Computed values

Li8GdCu [P4/mmm] was studied in r2SCAN, where its heat of formation equals 0.02 eV/atom. Within r2SCAN+U, NaMnPO<sub>4</sub> [R-3] is found to have a heat of formation of -2.44 eV/atom. When FeCl3 (molysite, R-3) is measured, the formation enthalpy is -399.2 kJ/mol, or -1.034 eV/atom. Within r2SCAN+U+rVV10, FeCl<sub>3</sub> [C2/c] is found to have a heat of formation of -0.99 eV/atom. CsRhPtAs<sub>2</sub> [I-4m2] was studied in r2SCAN, where its heat of formation equals -0.59 eV/atom. Within r2SCAN+rVV10, PaCl4F [I4/m] is found to have a heat of formation of -2.51 eV/atom. LaBiOS<sub>2</sub> [P4/nmm] was studied in PBE, where its heat of formation equals -1.76 eV/atom. Within BEEF-vdW, Fe<sub>2</sub>Se<sub>3</sub> [Cc] is found to have a heat of formation of -0.17 eV/atom. V<sub>3</sub>TeBr<sub>7</sub> [P3m1] was studied in r2SCAN+rVV10, where its heat of formation equals -1.05 eV/atom. Experimentally, PtSn (P63/mmc) has a formation enthalpy of -117 kJ/mol, or -0.607 eV per atom (give or take 0.022, at 298 K, by direct calorimetry). Within rev-vdW-DF2, NiAs-type PtSn [P63/mmc] is found to have a heat of formation of -0.56 eV/atom. CsScSn<sub>2</sub>Te<sub>6</sub> [P1] was studied in HSEsol, where its heat of formation equals -0.62 eV/atom. Tl<sub>2</sub>CuMnCl<sub>6</sub> [Cmcm] was studied in r2SCAN+U, where its heat of formation equals -1.18 eV/atom. Na<sub>2</sub>CuAlP<sub>2</sub> [Ibam] was studied in vdW-DF3-opt2, where its heat of formation equals -0.49 eV/atom. Within PBE, rock-salt HoSe [Fm-3m] is found to have a heat of formation of -1.72 eV/atom. LiCoP<sub>3</sub>O<sub>9</sub> [P2<sub>1</sub>2<sub>1</sub>2<sub>1</sub>] was studied in r2SCAN+U, where its heat of formation equals -2.35 eV/atom. BaLa<sub>2</sub>PdO<sub>5</sub> [P4/mbm] was studied in r2SCAN+rVV10, where its heat of formation equals -2.96 eV/atom. Cs2ZrBiAs [C2/m] was studied in r2SCAN, where its heat of formation equals -0.73 eV/atom.